{"formula": "YSc₂GaN₄", "sg": "Cm", "case": "using the YSc₂InN₄ cell parameters", "xc": "PBE", "hole mass (harmonic mean over directions) [m_e]": 0.682}
{"formula": "CsCl-type TiNi", "case": "under an applied pressure of 7.5 GPa", "xc": "PBE", "density of states within about 0.2 eV of the Fermi level [states/eV per atom]": 1.351, "mean Fermi velocity [10⁵ m/s]": 3.485, "enthalpy relative to the P-6m2 structure [meV/atom]": -266.6}
{"formula": "InP", "experiment": "highest zone-centre phonon 306.9 cm⁻¹ (zinc blende (B3), confocal micro-Raman)", "xc": "LDA", "remark": "without LO-TO splitting", "highest zone-center phonon [cm-1]": 308}
{"formula": "Sc₂PBr₃", "sg": "P4/mmm", "xc": "PBE", "density of states within about 0.2 eV of the Fermi level [states/eV per atom]": 0.363, "shear modulus (Hill average) [GPa]": 31.76, "Young's modulus (Hill average) [GPa]": 79.70, "elastic constant C11 [GPa]": 120.3, "elastic constant C12 [GPa]": 25.36, "elastic constant C13 [GPa]": 10.13}